A (100) slab of SiW (space group P4/nmm) (slab thickness = 11.0 Å) was studied in HISS, where its calculated band gap equals 0.00 eV.

A (010) slab of CrMo (space group Cmmm) (slab thickness = 8.5 Å) was studied in DFT-PBEsol, where its calculated band gap equals 0.00 eV.

A two-dimensional structure of BrGaS (space group Pmn2_1) (1L) was studied in HISS+SOC, where its calculated band gap equals 4.24 eV.

AuPt3Zn2 (space group P4/mmm) was studied in DFT-HSE06, where its calculated band gap equals 0.00 eV.

Within HISS, a (100) thin film of Co2FePt (thickness of about 7 Å, with substitution of the outermost Fe by Ru) is found to have a calculated band gap of 0.00 eV.

Within DFT-r2SCAN, Sr4Zn (space group I4/mmm) is found to have a calculated band gap of 0.00 eV.

Within DFT-r2SCAN, a two-dimensional structure of Nb2Se3 (space group P3m1) (1L) is found to have a calculated band gap of 0.00 eV. In experiments on bulk Nb2Se3 (P21/m), the band gap is 0 eV (a metal, no gap).

Within DFT-PBEsol, AlW4 (space group I4/m) is found to have a calculated band gap of 0.00 eV.

A (110) slab of Al2CuPt3 (space group P4/mmm) (slab thickness = 8.0 Å) was studied in HSE12s+SOC, where its calculated band gap equals 0.00 eV.

Within HSE12, a (11-20) slab of Co6FePd (space group P3m1) (slab thickness = 5.0 Å) is found to have a calculated band gap of 0.00 eV.

Within DFT-r2SCAN, a (100) slab of As3Ga2In (space group C2) (slab thickness = 6.1 Å) is found to have a calculated band gap of 0.65 eV.

A (100) slab of Ge3O8Zn2 (space group C2/m) (slab thickness = 4.8 Å) was studied in HISS, where its calculated band gap equals 5.69 eV.

BaLa2O6Sn (space group P2_1/c) was studied in DFT-r2SCAN, where its calculated band gap equals 4.13 eV.

A (100) slab of OSc2Zr (space group Cmmm) (slab thickness = 4.8 Å) was studied in DFT-HSE06, where its calculated band gap equals 0.00 eV.

Within DFT-HSE06, ordered Cd0.6Zn0.4Se0.2Te0.5S0.3 (space group Pm) is found to have a calculated band gap of 1.06 eV.

Within DFT-HSE06, the (110) surface of FeIr2Rh (space group Pmm2) (4.3 Å film) (remark: not the ground state) is found to have a calculated band gap of 0.00 eV.

Within DFT-r2SCAN, the (0001) surface of TaSn2 (space group P6422) (9.8 Å film) is found to have a calculated band gap of 0.00 eV.

Within BEEF-vdW, Fe6Pd8CoNi (space group Cmmm) is found to have a calculated band gap of 0.00 eV.

A (010) slab of MgO3Zn2 (space group Pmn2_1) (slab thickness = 9.6 Å) was studied in DFT-PBEsol, where its calculated band gap equals 1.39 eV. In the lab, MgO3Zn2 (alloy, P63mc) shows a band gap of 3.99 eV (film, optical transmission).

A (10-10) slab of Al3Ca3Ge2Pd (space group P-62m) (slab thickness = 12.0 Å) was studied in WC, where its calculated band gap equals 0.00 eV.

A (001) slab of BBaPd4 (space group Pnma) (slab thickness = 11.9 Å) was studied in DFT-r2SCAN, where its calculated band gap equals 0.00 eV.

Within DFT-r2SCAN, PtY2 (space group Pnma) is found to have a calculated band gap of 0.00 eV.

ordered CuIn0.5Ga0.5Se2 (space group I-4) was studied in MS2, where its calculated band gap equals 1.36 eV.

A (110) thin film of Al3CuFe2 (thickness of about 8 Å, with substitution of the outermost Cu by Au) was studied in HSE12s, where its calculated band gap equals 0.00 eV.